DFT results

According to r²SCAN+SOC, Ta13Nb3 intermetallic (space group Amm2) has an electronic DOS in a window of about ±0.4 eV centered on the Fermi energy of 1.290 states/eV per atom. At the r2SCAN level, RhCo8 intermetallic (space group I4/mmm) shows a volume per atom of 11.3 Å³ per atom. According to WC, the (110) surface plane of LaYRuCu intermetallic (space group F-43m) (12.2 Å film) has an electronic DOS in a window of about ±0.2 eV centered on the Fermi energy of 0.660 states/eV per atom. According to PBEsol, Fe incorporated on the Co sublattice (site 5 of 5) in RuIr2Co9 intermetallic (space group P-6m2) (11.1% Fe) has a unit-cell parameter a of 2.573 angstrom, a unit-cell parameter c of 24.00 angstrom, a mean distance between the dopant and its 12 nearest neighbours of 2.508 angstrom and a relative change in volume per atom of -0.332 %. At the PBEsol level, the (11-20) surface plane of MoCoNi intermetallic (space group P3m1) (6.5 Å film) shows an electronic DOS in a window of about ±0.2 eV centered on the Fermi energy of 1.402 states/eV per atom, a spin polarisation near the Fermi level of -13.55 % and a highest spin moment of any atom of 1.181 μ_B. At the MEAM (force field) level, MnFe8 intermetallic (space group I4/mmm) shows a single-crystal elastic constant C44 of 113.7 GPa, a Poisson's ratio (Hill) of 0.287, a polycrystalline longitudinal sound velocity of 5.954 km s⁻¹, a shear sound speed (polycrystalline) of 3.253 km s⁻¹ and a Debye temperature Θ_D from the average sound velocity of 474.5 K. According to PBEsol, the (11-20) surface of RbTlS (space group P3m1) (10.7 Å film) has a VBM depth below vacuum of 3.87 eV. According to SevenNet-0 (machine-learned potential), the (010) surface of Zr3B4 (space group Immm) (8.8 Å film) has a surface energy of 2.59 J/m2. At the SOGGA level, a (10-10)-cut slab of FePt2 intermetallic (about 13 Å thick, with Ru for the outermost Fe) shows a WF of 5.39 eV. According to vdW-DF, Y2Cu2Ga intermetallic (space group Cmmm) (remark: doubtful: it includes the strain energy of another functional's geometry) has a formation enthalpy of -0.40 eV per atom. According to r2SCAN, the (10-10) surface plane of Fe6Ge2Si (space group P-62m) (16.7 Å film) has a theoretical band gap of 0.00 eV. According to MS-B86bl, Nb incorporated on the Pt sublattice in L12 AgPt3 (1 in 24) has an electronic DOS in a window of about ±0.4 eV centered on the Fermi energy of 0.763 states/eV per atom. At the PBEsol level, the (101) surface plane of TiBi2 intermetallic (space group I4/mcm) (11.2 Å film) shows a surface energy of 0.83 J/m2. According to HSE06, P incorporated on the O sublattice (4-fold site) in HfLi2O6Te (space group R3) (1 in 24) has a theoretical widest DOS gap near the Fermi level E_F of 2.254 eV, a theoretical energy gap between occupied and unoccupied states of 2.254 eV, a net spin magnetic moment per cell of 1 μ_B and a highest spin moment of any atom of 0.451 μ_B. In experiments on undoped HfLi2O6Te (R3), the band gap is 3.98 eV (powder). According to SCAN+rVV10, Zn incorporated on the Al sublattice in tungsten aluminum oxide WAlO4 (space group C2/m) (1 in 8) has a theoretical widest DOS gap near the Fermi level E_F of 0.852 eV and a theoretical energy gap between occupied and unoccupied states of 0.000 eV. According to MS-PBEl, Ti substituting for Al in Al4P3As (space group I-42m) (1 in 16) has a net spin magnetic moment per cell of 0.999 μ_B and a highest spin moment of any atom of 0.833 μ_B.